Simulation summary

HSE06 hybrid DFT predicts that HfVN2F2 in Pm has a net magnetization of 0.17 μB per atom.

GLLB-SC gives Ge2Bi2Te5 in Cm a hole effective mass (harmonic mean over directions) of 0.152 m_0.

DFT (PBEsol) gives MgZnHgTe3 in Imm2 an average volume per atom of 31.8 Å3/atom.

DFT (PBEsol) predicts that CSi4 in R3m (remark: without LO-TO splitting) has a highest-frequency Γ mode without LO–TO splitting of 715 cm^-1.

LAK gives ZnCNi3 in Pm-3m (on the lattice of MgCNi3) a calculated band gap of 0.00 eV.

PET-OMat-S (machine-learned potential) predicts that SrAl2Te4 in I422 (on the lattice of BaAl2Te4) has a lowest zone-center optical phonon frequency (negative if imaginary) of 33.80 cm^-1.

r2SCAN meta-GGA predicts that K2SnGeCl6 in Pm (+0.75% biaxial strain in the (100) plane) has an average volume per atom of 30.4 Å3/atom.

r2SCAN meta-GGA gives CaCuP in P63/mmc (-1% biaxial strain in the (0001) plane) a lattice strain Δd/d0 of the (0001) planes of 0.748 %.

DFT (PBEsol) gives PdNi in R-3m (+2% biaxial strain in the (0001) plane) a calculated band gap of 0.00 eV.

DFT (PBEsol) predicts that NbNiGe2Si2 in C2 (at 20 GPa) has an average volume per atom of 13.0 Å3/atom.

DFT (PBE) gives Pb2ZrSnO6 in Amm2 (-2.25% biaxial strain in the (100) plane, other dimensions held) a calculated Eg^dir of 2.266 eV.

HSE06 hybrid DFT predicts that Ga2BAs3 in P3m1 has a calculated Eg^dir of 0.835 eV.

PET-MAD-S 1.6 (machine-learned potential) predicts that ThZn2 in P6/mmm has a lowest zone-center optical phonon frequency (negative if imaginary) of 98.12 cm^-1.

optB88-vdW predicts that Y3Sc4N7 in R-3m (R-3m order with 43% unlike pairs) (remark: doubtful: the gap is so narrow that the bands may be crossed or inverted) has a calculated band gap of 0.03 eV.

DFT-LDA gives BaCaHf2O6 in P4/mmm a lowest zone-center optical phonon frequency (negative if imaginary) of -142.9 cm^-1.

DFT (PBE) gives InAlPSb in R3m (+2% uniaxial strain along [11-20], other dimensions held) a lowest zone-center optical phonon frequency (negative if imaginary) of 52.23 cm^-1.

r2SCAN meta-GGA gives Ga3Al2As5 in R3m an average volume per atom of 22.8 Å3/atom.

EAM (force field) gives PdAuAg6 in P4/mmm (-1% uniaxial strain along [001]) a strain energy of 0.282 meV per atom and a uniaxial stress (tension positive) of -0.544 GPa.

DFT (PBE) predicts that SrTiNi2As2 in R3m (on the lattice of SrTiNi2Sb2) has a DOS within ~0.2 eV of EF of 0.315 states/eV per atom.

PBE+D3(BJ) predicts that W2ZrS6 in P3m1 (-1.5% biaxial strain in the (0001) plane) (remark: doubtful) has a DOS within ~0.2 eV of EF of 0.132 states/eV per atom.

DFT (PBEsol) predicts that BeNi in Pm-3m has a density of 6.463 g/cm³, an average nearest-neighbor distance of 2.244 Å, an a-axis length of 2.591 Å and an average of the 8 shortest interatomic distances from the Ni site of 2.244 Å. Experiment gives BeNi (Pm-3m) a density of 6.252 g/cm³ (X-ray density) and a = 2.608 Å (CsCl type (B2)).

DFT (PBE) gives CuAu-I ordered InGaAs2 an average volume per atom of 26.6 Å3/atom.

HSE06@PBE predicts that elpasolite Cs2NaInCl6 has a calculated band gap of 4.56 eV. In the lab, Cs2NaInCl6 (Fm-3m) shows an optical gap of 4.9 eV (powder, UV-vis absorption).

WC gives WMoN2 in Pmm2 (+1.5% uniaxial strain along [100]) a calculated band gap of 0.00 eV.

DFT (PBEsol) predicts that cubic NbN has a ⟨vF⟩ of 9.002 10⁵ m/s, an arithmetic mean of the Voigt and Reuss shear moduli of 136.9 GPa, a VRH Young's modulus of 361.7 GPa, an elastic stiffness c12 of 146.4 GPa, an elastic stiffness c44 of 79.75 GPa and a transverse wave speed cT in a polycrystalline solid of 4.022 km s⁻¹. Measurements on it find a shear modulus of 165 GPa (Voigt average of elastic constants measured by neutron scattering), a Young's modulus of 400 GPa (sound velocity), a C12 of 134 GPa (295 K, neutron scattering) and a C44 of 117 GPa (295 K, neutron scattering). Measurements on NbN (hexagonal epsilon-NbN, P63/mmc) find a transverse speed of sound of 4.91 km/s (ceramic, 300 K, ultrasonic interferometry).

DFT (PBE) predicts that ZrO2 in Pbcn has an average volume per atom of 13.0 Å3/atom. In experiments on ZrO2 (P21/c), the volume is 11.73 Å³/atom (298 K, diffraction).

r2SCAN meta-GGA gives Sn3SiGe4 in P3m1 a lowest zone-center optical phonon frequency (negative if imaginary) of 32.08 cm^-1.

DFT (PBE) gives MgCdSSe in P3m1 (-0.8% biaxial strain in the (10-10) plane) an average volume per atom of 26.1 Å3/atom.

GFN1-xTB (tight binding) predicts that AlB7N8 in Cm (at 1 GPa) (remark: doubtful: it relaxed to a cell whose proportions differ from the given one's by over 8%) has a hole effective mass (harmonic mean over directions) of 2.486 m_0.

rev-vdW-DF2 gives GeS in R3m an a-axis length of 3.798 Å, a lattice constant c of 9.829 Å, a density of 4.248 g/cm³ and an average nearest-neighbor distance of 2.559 Å. As measured, GeS (amorphous) has a density of 3.31 g/cm³ (freshly precipitated powder).

DFT (PBE) gives Ir3Cu5 in Cmm2 (on the lattice of Ir3Co5) a calculated band gap of 0.00 eV.

GLLB-SC gives W4S5Se3 in Cm (Cm order with 35% unlike pairs) a calculated band gap of 1.20 eV.